DFT results

monoclinic Si4C3Ge (Cm, no. 8), (010) slab, 6.4 Å film by CHGNet 0.3.0 (machine-learned potential) → surface formation energy 1.2 J m-2
monoclinic GaTe (C2/m), sheet, 1 layer by HSE06@PBE → calculated bandgap 2.1 eV [experiment: GaTe (C2/m): band gap 1.67 eV (nanostructure, 4 layers, room-temperature photoluminescence peak)]
monoclinic ordered GaP0.2As0.8 (Cm, no. 8), In_Ga center (site 3 of 5), 1 in 15 by PET-OMat-S (machine-learned potential) → substitution energy 0.4 eV
tetragonal rhodium nickel arsenide RhNiAs (P4/nmm, no. 129), (100) slab, 3.6 Å film by r2SCAN (remark: doubtful: it includes the strain energy of another functional's geometry) → surface formation energy 1.5 J m-2
monoclinic ordered Zr0.25Hf0.75O2 (P2/m, no. 10), N_O center (site 3 of 4), 1 in 16 by PBE → total magnetization of the cell 1 μB, largest single-site spin moment (m_max) 0.609 μB
tetragonal ordered Zr0.5Hf0.5O2 (P-4m2, no. 115) by SevenNet-0 (machine-learned potential) → volume per atom 11 A^3/atom
orthorhombic Bi2SeS2 (Pnma, no. 62) by PBE (remark: doubtful: it includes the strain energy of another functional's geometry) → E_mix (ref. Bi2Se3 and Bi2S3, both Pnma) -0.782 meV/atom
β-NaFeO2-type LISe, (010) slab, 12.6 Å film by rev-vdW-DF2 → E_vac − E_CBM 4.4 eV
Pt (platinum), neutral H_i center, 27-atom cell, from the pure elements by PBEsol → E_form 0.5 eV
monoclinic ordered Zr0.5Ti0.5SSe (Pm, no. 6) by r2SCAN (remark: doubtful) → N(E) within ~0.2 eV of E_F 0.061 states/eV per atom
tetragonal strontium palladium zinc silicide SrPdZnSi2 (I-4m2, no. 119) by PBE → lattice parameter a 4.265 Å, unit-cell edge length c 10.35 Å
CoSb3 (Im-3), neutral Sb vacancy, 32-atom cell by SCAN → largest single-site spin moment (m_max) 0.832 μB
monoclinic vanadium niobium telluride V2NbTe6 (C2/m, no. 12) by PBEsol → volume per atom 24 A^3/atom
Bi2Sb2Te3S3 (Cm) by r2SCAN+D4 (remark: doubtful: it includes the strain energy of another functional's geometry) → E_mix (ref. BiSbTe3 and BiSbS3, both R3m) 34.35 meV/atom
tetragonal magnesium nickel hydride MgNiH2 (P4/mmm, no. 123), neutral V_Ni center, under +1% of biaxial strain in the (001) plane (on the ordered crystal's own axes), 32-atom cell by PBEsol → N(E) within ~0.4 eV of E_F 0.161 states/eV per atom
monoclinic ordered AlTa0.5Nb0.5O4 (Cm, no. 8) by PBE → hole effective mass (harmonic mean over directions) 2.872 m_0, E_mix (ref. AlTaO4 and AlNbO4, both C2/m) 0.115 meV/atom